## orthorhombic MnFeIr (Imm2, No. 44)
r²SCAN results
calculated density: 12.37 g/cc
atomisation energy per atom: 5.23 eV/atom
density of states at the Fermi level: 0.41 per eV per atom

## ZrTi2O5 (C2/m)
r2SCAN+U results
formation enthalpy: -3.3 eV/atom

## rhombohedral Be<sub>2</sub>Mo<sub>2</sub>BN<sub>5</sub> (R3m, No. 160)
r²SCAN results
calculated density: 5.88 g/cc
energy above the convex hull of competing phases: 83 meV per atom
atomisation energy per atom: 5.82 eV/atom

## triclinic In<sub>3</sub>AsS<sub>6</sub> (P1, No. 1)
r2SCAN+rVV10 results
computed electronic band gap: 1.2 eV

## orthorhombic DyCrWO<sub>6</sub> (Pna2<sub>1</sub>, No. 33), (310) surface
r2SCAN+U results
surface energy per unit area: 1.2 J m⁻²

## orthorhombic BaHfAg<sub>4</sub> (Pmma, No. 51)
r²SCAN results
volume per atom: 24 A^3/atom

## thiospinel CoRh2S4 (Fd-3m)
HSE results
computed direct band gap: 1.56 eV

## rhombohedral ZnInHfN<sub>3</sub> (R3m, No. 160)
r²SCAN results
calculated density: 8.41 g/cc
energy above the convex hull of competing phases: 59 meV per atom
atomisation energy per atom: 4.86 eV/atom

## orthorhombic PdPt<sub>2</sub>Au (Pmma, No. 51)
PET-OMat, harmonic, on a structure that the potential relaxed and DFT didn't results
wavenumber of the lowest-lying q = 0 optical phonon computed with an ML potential (negative for an unstable mode): 8 cm^-1
highest Γ-point phonon frequency without LO-TO splitting (machine-learning potential): 181 cm^-1
lowest phonon frequency at cell-doubling wavevectors from a machine-learning potential (negative if imaginary): 3 cm^-1
MLIP minimum phonon frequency ω<sub>min</sub> (negative if imaginary, otherwise 0): 0 cm^-1
MLIP maximum phonon frequency: 188 cm^-1
average phonon frequency from a machine-learning interatomic potential: 111 cm^-1

## orthorhombic SnRu<sub>7</sub>O<sub>16</sub> (Cmmm, No. 65), double counting: fixed, bands: pbesol, kelvin: 600
PBEsol+DMFT at 600 K with a fixed double counting results
magnetic-ion contribution to the states at the poorer edge of the DMFT gap (0 if there is no gap or a wide band sets it): 0.00 %

## trigonal Cu<sub>7</sub>Se<sub>4</sub> (P-3m1, No. 164), no spin
r2SCAN+rVV10 results
calculated density: 6.90 g/cc
atomisation energy per atom: 3.76 eV/atom
density of states at the Fermi level: 0.388 per eV per atom

## triclinic SnNbO<sub>3</sub> (P-1, No. 2)
r2SCAN+rVV10 results
volume per atom: 15 A^3/atom

## cubic ordered Cs<sub>0.5</sub>Li<sub>0.5</sub>Ge (Fd-3m, No. 227), (100) surface
r²SCAN results
ionisation energy: 2.4 eV

## RuSF2 (P21/m)
r2SCAN+rVV10 results
computed electronic band gap: 0.0 eV

## rhombohedral NaSbBrF<sub>3</sub> (R32, No. 155)
r²SCAN results
volume per atom: 21 A^3/atom

## rhombohedral Ni<sub>3</sub>MnFeGaO<sub>8</sub> (R3m, No. 160)
r2SCAN+U results
G-modulus: 79 GPa
modulus of elasticity: 208 GPa

## orthorhombic Mn2B (Fddd), (010) surface
r²SCAN results
surface energy per unit area: 2.6 J m⁻²

## trigonal ordered Hf<sub>0.2</sub>Ti<sub>0.8</sub>Se<sub>2</sub> (P-3m1, No. 164)
r2SCAN+rVV10 results
G-modulus: 25 GPa
modulus of elasticity: 61 GPa

## C14 Laves phase TiFe<sub>2</sub>
r²SCAN results
formation enthalpy: -0.2 eV/atom
experiment: formation enthalpy = -81.6 kJ/mol (298 K, solution calorimetry in liquid Al)

## monoclinic La<sub>2</sub>Co<sub>3</sub>Ru (C2/m, No. 12), double counting: fixed, bands: r2scan, kelvin: 600
r2SCAN+DMFT at 600 K with a fixed double counting, paramagnetic results
DMFT bandgap E<sub>g</sub> in the PM phase: 0.0 eV
max. long-lived local moment m<sub>z</sub> (DMFT, PM phase): 0.60 μB
largest DMFT instantaneous on-site magnetic moment (z component): 1.53 μB

## monoclinic Fe<sub>5</sub>B<sub>12</sub>N<sub>12</sub>S<sub>5</sub> (C2/m, No. 12)
r²SCAN results
calculated density: 2.83 g/cc
energy above the convex hull of competing phases: 20 meV per atom
atomisation energy per atom: 6.11 eV/atom

## monoclinic CaAgCuCl<sub>4</sub> (C2/m, No. 12)
r²SCAN results
volume per atom: 24 A^3/atom

## orthorhombic Hg<sub>2</sub>CdSeS<sub>2</sub> (Cmc2<sub>1</sub>, No. 36), (100) surface
r2SCAN+rVV10 results
ionisation energy: 5.4 eV

## Nb5Co4Ge (C2/m)
r²SCAN results
remark: the magnetic order is undecided
net magnetization: 0.3 Bohr magnetons per atom